r2SCAN+rVV10 gives caesium tribromide (Pnma) a volume of 38 Å³ per atom.
PET-OMAD-S (machine-learned potential) predicts that V<sub>3</sub>MoN<sub>4</sub> (P-6m2) has a volume of 9 Å³ per atom.
PET-MAD-S 1.6 (machine-learned potential) gives Ca<sub>4</sub>PdAu<sub>3</sub>Al<sub>4</sub>Ge<sub>4</sub> (R3m) a volume of 21 Å³ per atom.
PET-OMat-S+D3(BJ) (machine-learned potential) gives HgTe (Cm) a volume of 35 Å³ per atom. In the lab, HgTe (F-43m) shows a volume of 34.01 Å³/atom (diffraction).
DFT (r2SCAN) predicts that WRu<sub>3</sub>Ge<sub>2</sub> (P4/mmm) has a volume of 14 Å³ per atom.
DFT (PBEsol) gives CaAg2S2 (P-3m1) a volume of 20 Å³ per atom.
DFT (r2SCAN) predicts that Pd<sub>5</sub>O<sub>8</sub> (F-43m) has a volume of 13 Å³ per atom.
DFT (r2SCAN) predicts that MgPb<sub>4</sub>Se<sub>5</sub> (C2/m) has a volume of 28 Å³ per atom.
DFT (r2SCAN) predicts that B1 lutetium monoselenide has a volume of 22 Å³ per atom. Experiment gives LuSe (Fm-3m) a volume of 21.67 Å³/atom (diffraction).
DFT (r2SCAN) gives FeCoSi (P-3m1) a volume of 11 Å³ per atom.
PET-OMAD-S (machine-learned potential) gives Ag2CdGeSe3Te (Cm) a volume of 27 Å³ per atom.
DFT (PBEsol) predicts that SrZn<sub>2</sub>AlGe (C2) has a volume of 20 Å³ per atom.
DFT (r2SCAN) predicts that Ag6AsPO8 (R3) has a volume of 14 Å³ per atom.
PET-OMat-S (machine-learned potential) gives Ti4Cu3Ag3 (Amm2) (remark: not the ground state) a volume of 16 Å³ per atom.
SevenNet-l3i5 (machine-learned potential) gives NaLiBa2Nb4O12 (I4/mmm) a volume of 14 Å³ per atom.
SevenNet-0 (machine-learned potential) predicts that BeSiAs<sub>2</sub> (Pmn2<sub>1</sub>) has a volume of 19 Å³ per atom.
PET-OMAD-S+D3(BJ) (machine-learned potential) predicts that AlGa3Te3Se (Cm) has a volume of 27 Å³ per atom.
DFT (PBEsol) gives BaCaCu2Si2 (P-3m1) a volume of 22 Å³ per atom.
DFT (r2SCAN) predicts that Pd3AuSn (C2/c) has a volume of 16 Å³ per atom.
DFT (r2SCAN) predicts that Y3InIr4O14 (R-3m) has a volume of 12 Å³ per atom.
PET-MAD-S 1.6 (machine-learned potential) predicts that CuAg<sub>3</sub>Pb<sub>2</sub>Te<sub>6</sub> (P1) has a volume of 33 Å³ per atom.
DFT-LDA gives ScCuOS (P4/nmm) a volume of 13 Å³ per atom.
HISS gives GdPd<sub>2</sub>Ge<sub>2</sub> (Fmmm) a volume of 18 Å³ per atom.
DFT (PBEsol) gives In<sub>4</sub>AlPAs<sub>4</sub> (I-4m2) a volume of 26 Å³ per atom.
DFT (r2SCAN) predicts that Ba<sub>3</sub>CaSr<sub>2</sub>Fe<sub>2</sub>O<sub>12</sub> (P-4) has a volume of 15 Å³ per atom.
vdW-DF2 predicts that Ra4TeSH4 (Cmmm) has a volume of 30 Å³ per atom.
DFT (r2SCAN) predicts that Hg<sub>4</sub>CdSe<sub>4</sub>Te (Imm2) has a volume of 31 Å³ per atom.
PET-MAD-S 1.6 (machine-learned potential) predicts that HgZnSSe (Pm) has a volume of 24 Å³ per atom.
PET-OMAD-S+D3(BJ) (machine-learned potential) predicts that AgAuAl<sub>2</sub>STe<sub>3</sub> (P1) has a volume of 26 Å³ per atom.
DFT (r2SCAN) predicts that Pb<sub>2</sub>SnS<sub>2</sub>Te (P-3m1) has a volume of 28 Å³ per atom.
MACE-MPA-0 (machine-learned potential) gives cadmium germanium diphosphide chalcopyrite a volume of 23 Å³ per atom. As measured, it has a volume of 22.15 Å³/atom (diffraction).
PET-OMat-S (machine-learned potential) gives In<sub>2</sub>Sn<sub>2</sub>BiSb (P-4m2) a volume of 34 Å³ per atom.